Simulation summary

PET-MAD-S 1.6+D3(BJ) (machine-learned potential) run on ordered Mg0.5Zn0.5Cl2 (space group #115) finished: isotropic shear modulus μ (Hill approximation) = 8.75 GPa, Young's modulus E in the Hill approximation = 22.81 GPa, C11 = 53.70 GPa, C12 = 6.01 GPa, C13 = 15.18 GPa, C33 = 16.83 GPa
DFT-LDA run on In4NAs3 (space group #38) finished: D_calc = 6.061 g/cm³, mean nearest-neighbor separation = 2.383 Å, cell parameter a = 4.044 Å, cell parameter along the b axis = 8.188 Å, lattice parameter c = 11.55 Å, average distance from the As site to its 4 nearest neighbors = 2.589 Å
r2SCAN meta-GGA run on orthorhombic perovskite monostrontium ruthenate, (100) plane strained biaxially by +1.2% finished: maximum distance from Ru to its first-shell neighbors = 2.015 Å, relative change in the (100) interplanar spacing = -1.306 %
DFT (PBEsol) run on BaSrZr2O6 (space group Amm2) finished: D_calc = 5.859 g/cm³, mean nearest-neighbor separation = 2.202 Å, cell parameter a = 4.176 Å, cell parameter along the b axis = 8.230 Å, lattice parameter c = 8.303 Å, average distance from the Zr site to its 6 nearest neighbors = 2.092 Å
PET-MAD-S 1.6 (machine-learned potential) run on InGaAsSb (space group Pmm2), -1.5% biaxial strain in the (001) plane finished: strain energy = 3.124 meV/atom, direction-averaged in-plane stress σ_ip (positive for tension) = -1.183 GPa
RPBE run on Mn2SSe (space group R-3m), spins ferromagnetic finished: electronic density of states near the Fermi level (within about 0.4 eV) = 0.513 states/eV per atom, spin polarization near E_F = -8.35 %, maximum spin magnetic moment on a single atom = 4.153 Bohr magnetons
DFT (PBEsol) run on WP (space group P-6m2) finished: atomic volume = 14.3 A^3/atom; vs experiment: WP (Pnma): volume = 14.39 Å³/atom (diffraction)
r2SCAN meta-GGA run on Sn2HfBa3O9 (space group #47), in the unit cell of Ba3HfTi2O9 (remark: doubtful) finished: hole effective mass (harmonic mean over directions) = 1.566 mₑ
DFT (PBEsol) run on ScInAl2N4 (space group Ama2) finished: E − E(I-4 ordering) = 24.15 meV/atom
PET-OMAD-S (machine-learned potential) run on hafnium mononitride (HfN) (space group #194), starting prototype: NiAs finished: ΔE_f = -1.58 eV per atom; vs experiment: HfN (B1, Fm-3m): formation enthalpy = -88.2 kcal/mol (298 K)
r2SCAN meta-GGA run on indium(III) phosphide (InP) finished: isotropic shear modulus μ (Hill approximation) = 34.61 GPa, Young's modulus E in the Hill approximation = 88.89 GPa, C11 = 98.51 GPa, C12 = 53.74 GPa, C44 = 46.35 GPa; vs experiment: shear modulus = 34 GPa, Young's modulus = 92 GPa (zincblende, single crystal, 300 K, any direction within (111) plane, derived from measured elastic constants, ultrasound velocity), C11 = 102.2 GPa (single crystal, 298 K), C12 = 57.6 GPa (single crystal, 298 K), C44 = 46 GPa (cubic ZnS structure)
DFT (PBEsol) run on AsSbSTe2, nanosheet finished: hole effective mass (harmonic mean over directions) = 0.549 mₑ
DFT (PBE) run on Mn3W3B (space group #227) finished: maximum spin magnetic moment on a single atom = 0.880 Bohr magnetons
SevenNet-0 (machine-learned potential) run on In2GaAlO6 (space group R3), +4.5% shear strain between [11-20] and [1-100] finished: strain energy = 5.421 meV/atom, shearing stress = 3.446 GPa
DFT (PBEsol) run on copper(II) oxide (CuO) (space group #186) finished: lowest optical phonon frequency at Γ (imaginary shown as negative) = 73.03 1/cm
PBEsol+D3(BJ) run on Cu3AsS4 (space group #31), (001) plane strained biaxially by +1.6% finished: strain energy = 4.395 meV/atom, direction-averaged in-plane stress σ_ip (positive for tension) = 2.532 GPa
MS2 run on ordered PbGe0.25Sn0.75 (space group #3) finished: electronic density of states near the Fermi level (within about 0.2 eV) = 0.189 states/eV per atom
PET-MAD-S 1.6 (machine-learned potential) run on Pb3S2Se (space group #164), (0001) plane strained biaxially by -0.8% finished: strain energy = 0.751 meV/atom, direction-averaged in-plane stress σ_ip (positive for tension) = -0.543 GPa
MACE-MPA-0 (machine-learned potential) run on CoAg (space group P-6m2), -3% biaxial strain in the (11-20) plane finished: atomic volume = 14.3 A^3/atom
DFT (PBEsol) run on Mo2Ti2C3 (space group #160), (0001) plane strained biaxially by +2% finished: relative change in the (0001) interplanar spacing = -1.198 %
rev-vdW-DF2 run on rhenium selenide sulfide (ReSeS) (space group #164) finished: ΔE_f = -0.23 eV per atom
rVV10 run on V2Pb2Te5 (space group #164) finished: cell parameter a = 4.264 Å, lattice parameter c = 17.35 Å, D_calc = 7.013 g/cm³, mean nearest-neighbor separation = 2.962 Å
HSE06 hybrid DFT run on potassium hexachlorostannate(IV) (K2SnCl6) (space group #225), +2.4% axial strain in the [110] direction finished: computed minimum direct energy gap = 3.607 eV
DFT (PBEsol) run on Co2RhRu (space group #156), (0001) plane strained biaxially by +1.5% finished: relative change in the (0001) interplanar spacing = -1.021 %